Computed values

Calculations on NaBa11Nd6Zn36 in Imm2 with DFT (PBEsol) (remark: 4f levels left out) yield a theoretical band gap of 0.0 eV. Calculations on tetragonal UMnSiO in P4/nmm with r²SCAN+rVV10 yield a theoretical band gap of 0.0 eV. Calculations on orthorhombic NaTaSe$_3$ in Pnma (treated as non-magnetic) with DFT (r2SCAN) yield a theoretical band gap of 0.5 eV. With r²SCAN+rVV10, we obtain for Rb4OI2 in I4/mmm a volume of 39 Å³ per atom. With r²SCAN+U+V (U and V by linear response), we obtain for tetragonal CuNiF$_4$ in I4$_1$md (element: Cu) a largest moment of an atom by r2SCAN+U+V of 1.77 μB. Calculations on InSeF in R3m with hybrid DFT (HSE06) yield a theoretical least direct gap of 0.97 eV. Calculations on rhombohedral K$_2$SiB$_6$P in R$\bar{3}$m with r²SCAN+rVV10 yield a density of 2.36 g/cm³, an energy above competing phases of 78 meV/atom and a cohesive energy of 4.98 eV/atom. Calculations on Li8Sb2O8(O2) in P-1 with DFT (r2SCAN) yield a net magnetic moment of 0.0 μB per atom. Calculations on orthorhombic MnSO$_4$ in Pmn2$_1$ with r²SCAN+U yield a volume of 12 Å³ per atom. In experiments on MnSO4 (Cmcm), the volume is 12.09 Å³/atom (diffraction). With DFT (r2SCAN), we obtain for tetragonal EuCo$_2$P$_2$ in I4/mmm a shear modulus of 49.2 GPa. Calculations on cubic Sr$_2$NiWO$_6$ in Fm$\bar{3}$m with r²SCAN+U yield a volume of 12 Å³ per atom. Experimentally, Sr2NiWO6 (I4/m) has a volume of 12.22 Å³/atom (diffraction). With G₀W₀@r²SCAN, we obtain for tetragonal CsAgC$_2$ in P4/mmm a least direct gap by G0W0 from r2SCAN of 4.43 eV and an excess of the least direct gap over the band gap by G0W0 from r2SCAN of 0.00 eV.